At the r2SCAN level, K2TeSOF4 (space group Cm) (in the unit cell of Rb2TeSOF4) shows a frequency of the lowest Γ-point optical mode (negative values denote imaginary frequencies) of 13.95 cm⁻¹, an average high-frequency dielectric constant of 2.381 and an orientationally averaged refractive index in the long-wavelength limit of 1.543.

At the DD-r2SCANH level, KAgZn3O4 (space group Cm) (ε_biax = +0.8% in the (010) plane) shows a calculated direct band gap of 2.414 eV.

According to r2SCAN, K2Li2Cd2Se3S (space group C2) (in the unit cell of Rb2Li2Cd2Se3S) has a frequency of the lowest Γ-point optical mode (negative values denote imaginary frequencies) of 41.16 cm⁻¹, an average high-frequency dielectric constant of 4.440 and an orientationally averaged refractive index in the long-wavelength limit of 2.107.

At the PBEsol level, TiSi2C3 (space group P3m1) (ε_biax = +1% in the (10-10) plane) shows a frequency of the lowest Γ-point optical mode (negative values denote imaginary frequencies) of 127.9 cm⁻¹, an orientation-averaged phonon thermal conductivity at room temperature of 118.4 W/m-K, an in-plane (⊥ c) lattice thermal conductivity at room temperature of 150.1 W/m-K, a lattice thermal conductivity κL along c at room temperature of 55.01 W/m-K and a direction-averaged lattice contribution to the thermal conductivity at room temperature with every element isotopically pure of 133.2 W/m-K.

According to HSE06, AgBi2AsS2 (space group I-4m2) (external pressure of 1 GPa) has a density of states N(E) averaged over approximately EF ± 0.2 eV of 0.184 states/eV per atom.

According to PBEsol, CuTaN2 (space group P4/mmm) has a calculated band gap of 0.00 eV. As measured, CuTaN2 (R-3m) has an optical gap of 1.5 eV (powder, diffuse reflectance).

At the HSE06+D3 level, H (space group Pa-3) (at 4 GPa) shows a frequency of the lowest Γ-point optical mode (negative values denote imaginary frequencies) of 145.2 cm⁻¹.

According to OFR2, HfTi3Ga4Sb4 (space group I4mm) has a heat of formation of -0.34 eV atom⁻¹.

At the PET-MAD-S 1.6 (machine-learned potential) level, Au8SF6 (space group R-3) shows a frequency of the lowest Γ-point optical mode (negative values denote imaginary frequencies) of 19.23 cm⁻¹.

According to r2SCAN+rVV10, hexagonal boron nitride (-1.5% axial strain in the [1-100] direction) has an E_strained − E_unstrained of 5.581 meV per atom and a uniaxial stress σ (positive in tension) of -13.59 GPa.

At the PBEsol level, ordered Cd0.5Hg0.5Te (space group P-4m2) (external pressure of 8 GPa) shows a frequency of the lowest Γ-point optical mode (negative values denote imaginary frequencies) of -26.77 cm⁻¹.

According to LDA, TiPt2Se3Te3 (space group P3m1) has a density of states N(E) averaged over approximately EF ± 0.2 eV of 0.348 states/eV per atom.

At the r2SCAN level, NaYIn2Br6 (space group R3) ([0001]–[11-20] shear strain: +1.8%) shows an E_strained − E_unstrained of 0.247 meV per atom and a shear stress of 0.129 GPa.

At the MS0 level, Pd3AuSn2 (space group P-3m1) shows a density of states N(E) averaged over approximately EF ± 0.2 eV of 0.354 states/eV per atom.

According to r2SCAN, InB2P2Sb (space group P3m1) has a volumetric mass density of 4.841 g/cc, an average nearest-neighbor distance of 2.170 angstrom, a lattice parameter a of 3.691 angstrom, a lattice parameter c of 9.307 angstrom and an average In-site bond length (4 nearest neighbors) of 2.461 angstrom.

According to r2SCANh, Na2AlGaS4 (space group I-42m) (in the unit cell of Na2AlGaSe4) has a calculated direct band gap of 3.696 eV.